| compound | symmetry | theory | volume [Å³ per atom] | expt. |
|---|---|---|---|---|
| MgBaF$_4$ | Cmc2$_1$ | DFT (r2SCAN) | 14.5 | volume = 14.44 Å³/atom (100 K, diffraction) |
| MgHF | Pmn2$_1$ | r²SCAN+rVV10 | 10.4 | - |